Computed values

TiMnO₄ (space group Cmmm) / PBEsol / theoretical Eg 0.00 eV
AlNbRu6 (space group P4/mmm), +3.6% biaxial strain in the (001) plane / PBEsol / cell volume per atom 14.2 Å^3/atom
ordered NbS₁.₅Se₀.₅ (space group Pm) / PBE+D3(BJ) / mass density 5.221 g/cm3 / average nearest-neighbor distance 2.480 Å / cell parameter a 5.772 Å / cell parameter along the b axis 3.330 Å / lattice parameter c 6.266 Å / conventional-cell β 107.6 degrees
Ba2ZrRuO6 (space group Fm-3m) / WC / density of states within about 0.2 eV of the Fermi energy 0.253 states/eV per atom / spin polarization ratio near the Fermi energy -91.86 % / largest local magnetic moment (spin contribution) 1.216 Bohr magnetons
CoAu₂CdZn₄ (space group R-3m) / MACE-MPA-0 (machine-learned potential) / cell volume per atom 15.5 Å^3/atom
ordered Rb₀.₅Li₀.₅S (space group P3m1) / LDA / average electron effective mass 0.44 m0
La2ScAlO6 (space group P4/mmm) / PBEsol / cell parameter a 3.927 Å / lattice parameter c 7.727 Å / mass density 6.211 g/cm3 / average nearest-neighbor distance 2.069 Å / shortest center-to-vertex distance in the La coordination polyhedron 2.712 Å / longest La–X distance (X = first-shell neighbor) 2.798 Å
hexagonal-diamond germanium (space group P6₃/mmc) / LDA / relative total energy (P43212 phase taken as zero) -120.7 meV atom⁻¹
Bi2WO6 (space group Cmce), +2% uniaxial strain along [001], other dimensions held / PBE (remark: doubtful) / mh* (harmonic average over directions) 1.914 m0
bismuth antimonide (space group Fm-3m) / MS2 / mean carrier speed at the Fermi energy 7.525 10⁵ m/s / relative total energy (P2/m phase taken as zero) 9.47 meV atom⁻¹
Ga₃NPAs (space group P3m1) / PBE / cell volume per atom 19.0 Å^3/atom
ordered Hf₀.₅Zr₀.₅O₂ (space group P-4m2), 2 GPa / r2SCAN (remark: doubtful) / mh* (harmonic average over directions) 1.614 m0
ScGa₂Al₃N₆ (space group P3m1) / PET-OMAD-S (machine-learned potential) / cell volume per atom 11.4 Å^3/atom
SbVTe₄, atomically thin sheet / PBE / formation energy from the elements -0.15 eV atom⁻¹
MoSSe (space group P-6m2) / PBE+D3(BJ) / cell volume per atom 18.4 Å^3/atom
Cs₃Bi₂ (space group C2/c), uniaxial strain ε = -1% along [100] / PBEsol / cell volume per atom 49.4 Å^3/atom [lab value: unstrained Cs3Bi2 (C2/c): volume = 50.91 Å³/atom (293 K, diffraction)]
ordered WSe₁.₅Te₀.₅ (space group Imm2), ordered Imm2 structure with 36% unlike-atom pairs / HSEsol / theoretical Eg 1.28 eV
scandium monotelluride (space group P6₃/mmc), input structure in space group P63/mmc / PET-OMAD-S (machine-learned potential) / cell volume per atom 24.3 Å^3/atom [lab value: volume = 24.71 Å³/atom (293 K, diffraction)]
Ge5SiP6, sheet / PBEsol / cell parameter a 3.595 Å / cell parameter along the b axis 21.06 Å / average nearest-neighbor distance 2.327 Å / vertical distance between the top and bottom atoms 4.877 Å / shortest center-to-vertex distance in the P coordination polyhedron 2.254 Å / longest P–X distance (X = first-shell neighbor) 2.374 Å
M′-type neodymium tantalate, (010)-plane biaxial strain: +2% / PET-OMat-S (machine-learned potential) / strain energy 9.538 meV atom⁻¹ / direction-averaged in-plane stress σip (positive for tension) 5.495 GPa
AlB₇N₆Sb₂ (space group Pm) / PBE+D3(BJ) / average distance from the Sb site to the atoms in its nearest-neighbour shell 2.788 Å
MoReS₂Se₂ (space group Cm), (100)-plane biaxial strain: +1% / PBE+D3(BJ) / theoretical Eg 0.00 eV
Mg4GeSiO8 (space group F-43m) / PBEsol (remark: without LO-TO splitting) / highest phonon wavenumber at q = 0 (without LO–TO splitting) 780 cm⁻¹
ZrSSe, atomically thin sheet / PBEsol (remark: doubtful) / ionisation energy 5.81 eV